DFT results

- cubic lanthanum manganite: WC formation enthalpy -2.89 eV/atom; vs experimental value: LaMnO3 (Pnma): formation enthalpy -1425 kJ/mol (298.15 K, experimental standard enthalpy)